Calculated properties

compound, symmetry, system, method, remark, result, experimental value
monoclinic In₄Ga₂P₃Sb₃, "C2, monoclinic", "neutral Ga-on-P antisite defect (Ga_P) (next to 1 Ga and 3 In), supercell size: 24 atoms, reference: pure elements", LDA, doubtful: it includes the strain energy of another functional's geometry, formation energy E_f 1.19 eV, -
triclinic Zr₈ZnN₄, "P-1, triclinic", "neutral N-site vacancy (V_N), supercell size: 26 atoms, reference: pure elements", r²SCAN+D3(BJ)-ATM, -, formation energy E_f 4.32 eV, -
orthorhombic TiNiGe, "Pnma, orthorhombic", "(010)-oriented surface, 5.6 Å thin film", r²SCAN, -, surface energy γ 2.37 J/m², -
hexagonal ZrTi₅, "P-62m, hexagonal", -, HSE06, -, calculated E_gap 0.00 eV, -
cubic ordered Mg₂Si₀.₅Ge₀.₅O₄, "F-43m, cubic", -, PBEsol, -, calculated E_gap 3.89 eV, -
tetragonal ordered Mg₀.₄Cd₀.₄Zn₀.₂Te, "I-4m2, tetragonal", -, MACE-MPA-0 (machine-learned potential), -, arithmetic mean of the Voigt and Reuss shear moduli 13.29 GPa; Young's modulus (Voigt–Reuss–Hill average) 35.48 GPa; elastic tensor component C11 57.24 GPa; elastic tensor component C12 18.40 GPa; elastic tensor component C13 30.80 GPa; elastic tensor component C33 48.47 GPa, -
La2SnSe5, Pbam, "(100) surface, 12.1 Å film", r²SCAN, -, surface energy γ 0.37 J/m², -
Fe3Co4, I4/mmm, "neutral Co vacancy (14-fold site), 35-atom cell", r²SCAN, -, density of states within about 0.4 eV of the Fermi energy 0.397 states/eV per atom; near-EF spin polarization -35.09 %; total magnetic moment per cell 78.36 μ_B; largest single-site spin moment (m_max) 3.097 μ_B, -
rhombohedral ordered Ge₃.₅Si₂.₅C, "R3m, rhombohedral", "neutral Si-site vacancy (V_Si) (next to 4 Ge), 42-atom host supercell", GFN1-xTB (tight binding), -, density of states within about 0.4 eV of the Fermi energy 0.177 states/eV per atom, -
monoclinic ordered Sb₂S₁.₅Te₁.₅, "P2/m, monoclinic", -, MACE-MPA-0+D3(BJ) (machine-learned potential), -, enthalpy of formation -0.22 eV/atom, -
Zn2Ge3O8, C2/m, -, PBEsol, -, average volume per atom 10.4 A^3/atom, Zn2Ge3O8 (P4332): volume = 10.65 Å³/atom (diffraction)
MgSnN2, Pna21, "(100) surface, 8.9 Å film", HSE06, -, surface energy γ 1.75 J/m², -